Simulation summary

| formula | symmetry | case | functional | result | measured |
|---|---|---|---|---|---|
| As2CrRu | No. 26 | - | vdW-DF-C09 | net spin moment 0.58 μB/atom | - |
| C10H12N2O8S2 | No. 2 | at 1.5 GPa | rVV10 | cell volume per atom 9.6 Å3/atom | C10H12N2O8S2 (P-1) at ambient pressure: volume 10.53 Å³/atom (diffraction) |
| AlInPSb | No. 156 | - | PET-OMat-S (machine-learned potential) | E_form -0.15 eV/atom | - |
| Ag8CaSr3 | No. 5 | at 1 GPa | PET-OMat-S (machine-learned potential) | cell volume per atom 25.1 Å3/atom | - |